DFT results

Within DFT (r2SCAN), CuPdF4 (P21/c) is found to have a formation energy of -1.56 eV/atom. Within DFT (r2SCAN), Sr4FeO6 (R-3c, rhombohedral) is found to have a formation energy of -2.62 eV/atom. CBr3F (Pnma, orthorhombic) was studied in HSE06+D3, where its formation energy equals -0.30 eV/atom. Tl2SnAs2S6 (P-3, trigonal) was studied in r2SCAN+rVV10, where its formation energy equals -0.40 eV/atom. GaSiO3 (P21, monoclinic) was studied in DFT (r2SCAN), where its formation energy equals -2.43 eV/atom. Within DFT (r2SCAN), Ba11Cd8Bi14 (C2/m, monoclinic) is found to have a formation energy of -0.83 eV/atom. Within DFT (r2SCAN), β-Na2U2O7 is found to have a formation energy of -3.02 eV/atom. When Na2U2O7 (P21/c) is measured, the formation enthalpy is -3204 kJ/mol (at 298 K, by solution calorimetry). Within r2SCAN+rVV10, Sr14Nb6O29 (P1, triclinic) is found to have a formation energy of -3.16 eV/atom.